At the HSEsol level, Mn₃Ta₂O₈ [I4₁/a, no. 88] shows a mean atomic volume of 11.7 Å³ per atom. Experiment gives it a volume of 11.81 Å³/atom (100 K, diffraction).
According to r²SCAN+D4, YAG (YAG) [Ia3̄d, no. 230] has a mean atomic volume of 10.8 Å³ per atom. Experiment gives it a volume of 10.82 Å³/atom (296 K, diffraction).
According to r²SCAN, B3 beryllium selenide has a mean atomic volume of 17.3 Å³ per atom.
At the OFR2 level, thallium vanadium sulfide [I4̄3m, no. 217] shows a ΔHf of -0.67 eV per atom.
According to rVV10, L12 LiAl₃ has a ΔHf of -0.10 eV per atom.
At the DD-RSH-CAM level, NaSmP₂S₆ [P2₁/c, no. 14] (structure relaxed at the r²SCAN level) (remark: 4f levels left out) shows a calculated band gap of 4.40 eV.
According to optB86b-vdW, CASN [Cc, no. 9] has a lattice parameter a of 9.880 Å, a b lattice parameter of 5.667 Å, a length of lattice vector c of 5.052 Å and an interaxial angle β of 90.15 degrees.
According to r²SCANh, LiNbO3-type lithium tantalate (structure relaxed at the r²SCAN level) has a calculated smallest valence-to-conduction band separation at the same k-point of 5.23 eV. As measured, it has a smallest direct gap of 4.9 eV (298 K).
At the r²SCAN level, C14 LaOs₂ shows a mean atomic volume of 19.1 Å³ per atom. When LaOs2 (Fd-3m) is measured, the volume is 19.29 Å³/atom (diffraction).
According to revTPSS, V2AlC MAX phase [P63/mmc] has a lattice parameter a of 2.882 Å and a length of lattice vector c of 13.078 Å. Measurements on it find a = 2.91, c = 13.1 Å (MAX phase, single crystal).
According to revTPSS, ilmenite nickel(II) titanate [R3̄, no. 148] (remark: in its own antiferromagnetic order) has a total magnetic moment per atom of 0.00 μ_B/atom. Experimentally, it has a saturation moment per atom of 0.446 μB (in a saturating field, 1.5 K, pulsed-field magnetisation).
According to revPBE, 2MC-Sb₅O₇I (remark: it relaxed far from the starting structure) has a ΔHf of -1.09 eV per atom.
At the revPBE+D3 level, rutile manganese(II) fluoride (remark: D3 may have made this false; without LO-TO splitting) shows a maximum zone-center phonon frequency (no LO-TO splitting) of 452 cm⁻¹. In experiments on it, the highest zone-centre phonon is 476 cm⁻¹ (rutile, single crystal, 298 K, B2g, highest Raman-active mode; infrared modes not listed, Raman scattering).
At the r²SCAN level, yttrium orthoaluminate perovskite shows a c33 of 389 GPa, a c44 of 147 GPa and a c66 of 170 GPa.
At the r²SCANh level, wurtzite GaN [P63mc] shows an aggregate shear modulus of 117 GPa, a Young's modulus (isotropic average) of 296 GPa, an isotropic transverse contraction ratio of 0.258, a c11 of 375 GPa, a c12 of 138 GPa and a c13 of 99.9 GPa. As measured, it has a shear modulus of 123 GPa (isotropic average of measured elastic constants), a Young's modulus of 295 GPa (nanoindentation), a Poisson's ratio of 0.23 (wurtzite), a C11 of 390 GPa (wurtzite), a C12 of 145 GPa (single crystal, 300 K) and a C13 of 106 GPa (single crystal, 300 K).
According to PBE+D3, hydrogen trititanate [C2/m, no. 12] has a calculated band gap of 3.14 eV. Experimentally, Ti3O5(OH)2 (layered trititanate, C2/m) has a band gap of 3.65 eV (nanostructure, UV-vis diffuse reflectance).
At the PBE0 level, B20 manganese monosilicide [P2₁3, no. 198] shows a mean atomic volume of 13.1 Å³ per atom. Experimentally, it has a volume of 11.84 Å³/atom (diffraction).
At the PBE0 level, EuZnGeS₄ [Fddd, no. 70] shows a mean atomic volume of 23.5 Å³ per atom. Experimentally, it has a volume of 23.04 Å³/atom (296 K, diffraction).
According to HSE06+D3, pyrochlore Cd₂Re₂O₇ has a ΔHf of -1.32 eV per atom.
At the SCAN level, Nd₁₀OSe₁₄ [I4₁/acd, no. 142] shows a lattice parameter a of 15.690 Å and a length of lattice vector c of 20.771 Å. In experiments on it, a = 15.598, c = 20.629 Å (293 K, diffraction).
At the rev-vdW-DF2 level, α-BiB3O6 [C2] shows an aggregate shear modulus of 30.1 GPa, a Young's modulus (isotropic average) of 74.3 GPa, an isotropic transverse contraction ratio of 0.234, a c11 of 214 GPa, a c12 of 62.9 GPa and a c13 of 65.2 GPa.
At the rVV10 level, CuAl2-type iron digermanide shows a ΔHf of 0.01 eV per atom.
According to r²SCAN, tellurium tetraiodide [I4₁/amd, no. 141] has an atomization energy per atom of 1.59 eV per atom.
According to PBEsol, BaMn₂P₂ [I4/mmm, no. 139] has a speed of sound for longitudinal waves of 5.33 km/s, a S-wave velocity VS of 3.01 km/s and a Debye temperature of 378 K. In experiments on it, the Debye temperature is 348 K (ThCr2Si2-type tetragonal, single crystal, calorimetric, low-temperature heat capacity).
At the SCAN level, Zn₄Si₂O₇(OH)₂·H₂O [Imm2, no. 44] shows a lattice parameter a of 8.395 Å, a b lattice parameter of 10.707 Å and a length of lattice vector c of 5.075 Å. Experiment gives it a = 8.366, b = 10.714, c = 5.113 Å (70 K, diffraction, on the paper's own axes).
According to r²SCAN, OsO2 [P42/mnm] has a total magnetic moment per atom of 0.00 μ_B/atom.
According to TASK, IrS2 [Pnma] (on the r2SCAN structure) has a calculated band gap of 0.73 eV. Experimentally, IrS2 (Pnma) has an optical gap of 0.9 eV (300 K, direct).
According to AM05, wurtzite CdS [P63mc] has a lattice parameter a of 4.137 Å and a length of lattice vector c of 6.730 Å. Experimentally, it has a = 4.136, c = 6.714 Å (hexagonal, 300 K).
At the RPBE level, monoclinic sodium aluminum fluoride shows an ion-clamped dielectric constant of 1.83.
At the HSEsol level, gadolinium calcium oxyborate [Cm, no. 8] shows a m_spin(Gd) of 6.84 Bohr magnetons.
According to r²SCAN+rVV10, portlandite slaked lime has a ΔHf of -2.05 eV per atom. Measurements on it find a formation enthalpy of -2.042 eV/atom (CdI2 type, 298 K).
According to r²SCAN-L, δ-cesium lead triiodide has a lattice parameter a of 10.603 Å, a b lattice parameter of 4.857 Å and a length of lattice vector c of 17.954 Å. In experiments on it, a = 10.45, b = 4.796, c = 17.76 Å (single crystal, 295 K, single-crystal X-ray diffraction, on the paper's own axes).